DFT results

At the GGA-PBEsol level, SnSeO4 (space group C2/c) shows an enthalpy of formation of -0.85 eV/atom. At the MACE-MPA-0+D3(BJ) (machine-learned potential) level, ordered Ga1.5Al0.5O3 (space group R3) (-1.2% uniaxial strain along [1-100]) shows an elastic strain energy of 1.326 meV per atom and an axial stress under uniaxial loading (tensile positive) of -3.753 GPa. According to GGA-PBEsol, Zr2BiNaO6 (space group P4mm) has an electron effective mass of 0.91 m_e. At the GGA-PBEsol level, ordered Na0.5Li0.5AuGe (space group Imm2) (+1.6% biaxial strain in the (100) plane) shows a DOS within ~0.2 eV of E_F of 0.260 states/eV per atom, an elastic strain energy of 1.828 meV per atom and an average in-plane stress (tensile positive) of 1.062 GPa. According to LDA+U, MnBr2 (space group C2/m) (+0.8% biaxial strain in the (001) plane) has a net magnetization of 0.00 μ_B/atom. According to PBE+D3(BJ)+U, an atomically thin sheet of SnCuO2 (+2% uniaxial strain along a shortest lattice vector) has a computed electronic band gap of 0.00 eV. According to Tersoff (force field), ordered Ge0.3Si0.7 (space group R3m) (-1.6% biaxial strain in the (010) plane) has an elastic strain energy of 6.554 meV per atom and an average in-plane stress (tensile positive) of -3.231 GPa. At the HSE06 hybrid DFT level, an atomically thin sheet of GaCuBr4 shows an ionisation energy of 6.14 eV. According to GW (G₀W₀@PBE), ordered In0.25Ga0.25Al0.5N (space group P3m1) has a computed electronic band gap of 2.16 eV. At the PBE+U level, Gd2Ni5B4 (space group C2/m) shows a mean atomic volume of 12.1 Å3/atom. According to GGA-PBE, Li2GeTeO6 (space group R3) (-1.5% biaxial strain in the (11-20) plane, other dimensions held) (remark: doubtful) has a hole eff. mass (directional harmonic avg.) of 2.001 m_e and an elastic strain energy of 5.680 meV per atom. According to GGA-PBE, AlGaO3 (space group P21) (+1.5% uniaxial strain along [100]) has an electron effective mass of 0.41 m_e. At the HSEsol level, MnS (space group Fm-3m) (remark: not the ground state) shows a max. atomic spin moment m_s of 4.481 μB. In the lab, MnS (Fm-3m) shows an ordered moment of 5 μB (α, for Mn, 4.2 K). According to PET-OMat-S (machine-learned potential), fcc YH3 (-1.2% biaxial strain in the (001) plane) has a mean atomic volume of 8.6 Å3/atom. Experiment gives unstrained YH3 (P-3c1) a volume of 9.57 Å³/atom (diffraction). According to LAK, ordered In0.75Al0.25N (space group P3m1) has a mean atomic volume of 14.7 Å3/atom. At the GGA-PBEsol level, Al2CuRuNi2 (space group P-4m2) (at 10 GPa) shows a DOS within ~0.2 eV of E_F of 0.782 states/eV per atom. At the GGA-PBE level, MnF2 (space group P42/mnm) (on the lattice of NiF2) shows a max. atomic spin moment m_s of 4.465 μB. Experiment gives unstrained MnF2 (rutile, P42/mnm) an ordered moment of 5 μB (for Mn). At the PET-OMat-S (machine-learned potential) level, ordered In0.5Ga0.5N (space group P3m1) (P3m1 order with 12% unlike pairs) shows a mean atomic volume of 13.9 Å3/atom. According to GGA-PBEsol, ZnCdTe2 (space group P-4m2) has an a-axis lattice constant of 4.428 Å, a length of lattice vector c of 6.319 Å, a theoretical density of 5.804 g/cm3, a nearest-neighbor distance averaged over all atoms of 2.685 Å and a smallest separation between any cadmium atom and another atom of 2.796 Å. At the Stillinger-Weber (force field) level, an atomically thin sheet of WSeTe (remark: without LO-TO splitting) shows a highest-frequency Γ mode without LO–TO splitting of 343 cm^-1. According to GGA-PBEsol, CrCsS2 (space group R-3m) has an incompressibility of 60 GPa. According to AM05, TiNbSr2O6 (space group P4/mmm) (-0.8% uniaxial strain along [001]) has a computed electronic band gap of 0.00 eV. According to PBEsol+U, ordered Zr0.75Hf0.25O2 (space group P-43m) has a mean atomic volume of 10.9 Å3/atom. According to GGA-PBEsol, stishovite (SiO2) has an electron effective mass of 0.43 m_e. In experiments on SiO2 (amorphous), the electron mass is 0.5 m_e (film, tunnelling effective mass, thermally grown thin oxide, Fowler-Nordheim tunnelling).